Crystal  Symmetry  Case  Method  Remark  Result  observed
Pt<sub>6</sub>AuMn  Fm-3m, no. 225  -  DFT-PBEsol  not the ground state  highest spin moment of any atom 3.945 μ_B; Poisson's ratio (Voigt–Reuss–Hill average) 0.358; longitudinal sound velocity v<sub>l</sub> (polycrystalline) 4.227 km/s; v<sub>t</sub> (polycrystal) 1.986 km/s; θ<sub>D</sub>^el 269.4 K  -
ZnHg<sub>2</sub>Cu<sub>3</sub>  P-3m1, no. 164  -  DFT (r2SCAN)  -  theoretical density 12.13 g cm⁻³; mean nearest-neighbour distance 2.637 Å; a-axis length 4.364 Å; unit-cell parameter c 5.456 Å; average nearest-neighbor distance at the 14-coordinate Zn site 2.851 Å  -
Cu<sub>2</sub>GeS<sub>3</sub> (copper germanium sulphide)  Cmc2<sub>1</sub>, no. 36  -  DFT (LDA)  doubtful  m<sub>h</sub>* (harmonic average over directions) 0.242 m_0  -
BeCdSe2  Pmn21  -  DFT (LDA)  doubtful  m<sub>h</sub>* (harmonic average over directions) 0.712 m_0  -
Sr5MgO6  C2/m  +3% biaxial strain in the (100) plane  r2SCAN+D3(BJ)-ATM  -  E<sub>strain</sub> 16.61 meV per atom; average in-plane stress (σ<sub>xx</sub> + σ<sub>yy</sub>)/2 (tensile > 0) 5.417 GPa  -
RbNaH<sub>2</sub>I<sub>4</sub>  I222, no. 23  -  DFT (r2SCAN)  doubtful  average electron effective mass 0.34 m_0  -
cubic boron monoarsenide  F-43m, no. 216  -0.8% strain applied along the [110] axis  MS2  -  theoretical VBM–CBM gap 1.47 eV  unstrained BAs (zincblende, F-43m): band gap 1.83 eV (single crystal, UV-Vis transmission)
V4NbC4  I4/m  -  SG4  -  heat of formation -0.58 eV per atom  -
Sc<sub>3</sub>As<sub>2</sub>S  Immm, no. 71  -  DFT (r2SCAN)  without LO-TO splitting  highest phonon wavenumber at q = 0 (without LO–TO splitting) 277 cm-1  -
Zr<sub>2</sub>CoNi  P2<sub>1</sub>/m, no. 11  at a pressure of 8 GPa  DFT (r2SCAN)  -  mean density of states in a window of roughly ±0.2 eV centred on E<sub>F</sub> 0.763 states/eV per atom  -
Mg<sub>2</sub>AgSb  Fm-3m, no. 225  -  DFT (LDA)  -  softest optical mode frequency at q = 0 (negative if unstable) 67.24 cm-1  -
ordered KTe<sub>0.5</sub>S<sub>1.5</sub>  Cc, no. 9  using the Ag<sub>2</sub>TeS<sub>3</sub> cell parameters  hybrid DFT (HSE06)  -  theoretical lowest direct bandgap 2.209 eV  -
ZrNbVN<sub>3</sub>  P6<sub>3</sub>22, no. 182  -  DFT-PBEsol  -  softest optical mode frequency at q = 0 (negative if unstable) 138.6 cm-1  -
Ag5H4F  C2/m  -  BEEF-vdW  -  mean density of states in a window of roughly ±0.2 eV centred on E<sub>F</sub> 0.092 states/eV per atom  -
wolframite-type indium orthovanadate  P2/c, no. 13  -  PBEsol+U  -  theoretical VBM–CBM gap 1.94 eV  -
HgSn  Pm-3m, no. 221  -  DFT (r2SCAN)  doubtful  atomic volume 25.8 Å3/atom  -